DFT results

Mg2HgZn5S8 (space group P3m1)
functional: GW (G0W0@PBEsol)
calculated minimum direct energy gap: 2.018 eV

copper gallium iodide (CuGaI4) (space group I-4), under 1.5 GPa pressure
functional: PBEsol
calculated minimum direct energy gap: 1.531 eV

rubidium scandium oxide (RbScO2) (space group P63/mmc), under 6 GPa pressure
functional: HSE06
calculated minimum direct energy gap: 5.622 eV

Hf2N2Se (space group P63/mmc), +0.75% biaxial strain parallel to (0001)
functional: DSH
calculated minimum direct energy gap: 2.852 eV

RbKH2 (space group R3m)
functional: vdW-DF
calculated minimum direct energy gap: 3.317 eV

4H-zinc sulfide, uniaxial strain ∥ [0001]: +0.8%
functional: HSE06
calculated minimum direct energy gap: 3.394 eV
experiment: unstrained ZnS (4H, P63mc): band gap 3.85 eV

barium lutetium silver oxide (Ba2LuAgO4) (space group P4/mmm)
functional: r2SCAN
calculated minimum direct energy gap: 2.114 eV

BiSbO3 (space group Pna21)
functional: HSE06
calculated minimum direct energy gap: 3.420 eV

TiSi2C3 (space group P3m1)
functional: evGW0@r2SCAN
calculated minimum direct energy gap: 2.000 eV

silver phosphate (space group P-3m1), +1% axial strain along [11-20] at fixed cross-section
functional: HSE06
calculated minimum direct energy gap: 2.397 eV
total energy per atom referenced to zero strain: 0.543 meV/atom
σ (uniaxial, tension positive): 1.193 GPa

Al7As2Sb5 (space group R3m), +2% axial strain along [11-20] at fixed cross-section
functional: HSE06
calculated minimum direct energy gap: 0.971 eV
total energy per atom referenced to zero strain: 3.737 meV/atom
σ (uniaxial, tension positive): 2.145 GPa

ZnSbS3 (space group C2/m)
functional: HSE06+D3(BJ)
remark: doubtful: it relaxed to a cell whose proportions differ from the given one's by over 8%
calculated minimum direct energy gap: 1.374 eV
directionally averaged hole effective mass (harmonic mean): 0.585 m₀

beta-gallium(II) sulfide
functional: DSH
calculated minimum direct energy gap: 3.308 eV
experiment: smallest direct gap 2.92 eV (modulated reflectance at room temperature)

RuGa2 intermetallic (space group Fddd), under 4.5 GPa pressure
functional: WC
remark: doubtful: the gap is so narrow that the bands may be crossed or inverted
calculated minimum direct energy gap: 0.993 eV

ordered Sn0.25Ge0.5Si0.25O2 (space group C2/m)
functional: M05-2X
calculated minimum direct energy gap: 7.990 eV

Tl2HgSiSe4 (space group I-42m), [110], [001] shear strain component = +1.2%
functional: HSE06
calculated minimum direct energy gap: 1.470 eV
total energy per atom referenced to zero strain: 0.077 meV/atom
tangential stress: 0.064 GPa

AgCuHgGeS4 (space group I-4)
functional: AM05
remark: doubtful: the gap is so narrow that the bands may be crossed or inverted
calculated minimum direct energy gap: 0.055 eV

lithium thioantimonate (space group P-43m), -0.5% biaxial strain parallel to (001)
functional: SCAN+rVV10
calculated minimum direct energy gap: 1.574 eV

ordered Cd0.75Zn0.25Te (space group Pmm2)
functional: DD-RSH-CAM
calculated minimum direct energy gap: 1.847 eV

magnesium mercury zinc sulfide (MgHg2Zn3S6) (space group P3m1), under 1 GPa pressure
functional: GW (G0W0@HSE06)
calculated minimum direct energy gap: 2.197 eV

ZrSn2S2Se4 (space group P3m1), uniaxial strain ∥ [0001]: -2.4%
functional: TASK
calculated minimum direct energy gap: 1.648 eV

beryllium cadmium zinc sulfide (BeCd2Zn2S5) (space group Imm2)
functional: PBEsol+U
calculated minimum direct energy gap: 1.825 eV

YSbO3 (space group R3m)
functional: r2SCAN
calculated minimum direct energy gap: 4.120 eV

lead cadmium sulfide (PbCdS2) (space group R-3m)
functional: GW (G0W0@PBEsol)
calculated minimum direct energy gap: 1.623 eV

α-PbO2-type germanium dioxide (space group Pbcn), +0.75% biaxial strain parallel to (001)
functional: LAK
calculated minimum direct energy gap: 2.853 eV
experiment: unstrained GeO2 (rutile, P42/mnm): band gap 4.68 eV (10 K, optical absorption)

chalcopyrite ZnSnP2 (space group I-42d), +3% uniaxial strain along [110]
functional: HSE06
calculated minimum direct energy gap: 1.528 eV
experiment: ZnSnP2 (chalcopyrite, I-42d): band gap 1.45 eV (300 K, direct, undoped)

ruthenium tetroxide (space group I-42m)
functional: vdW-DF3-opt2
calculated minimum direct energy gap: 2.438 eV

CsRbLiInH6 (space group P3m1), -1.6% biaxial strain parallel to (0001)
functional: WC
calculated minimum direct energy gap: 1.640 eV

gold gallium oxide (AuGaO2) (space group R-3m), under 5 GPa pressure
functional: HSE06
calculated minimum direct energy gap: 2.885 eV

rubidium silver sulfide (RbAgS) (space group P-6m2)
functional: HSE06
calculated minimum direct energy gap: 1.373 eV

BaYNO (space group P4/mmm)
functional: r2SCAN
calculated minimum direct energy gap: 0.339 eV

potassium indium bromide (K3InBr4) (space group I4/mmm), (001) in-plane biaxial strain of +3.6%, no out-of-plane cell relaxation
functional: evGW@r2SCAN
calculated minimum direct energy gap: 5.168 eV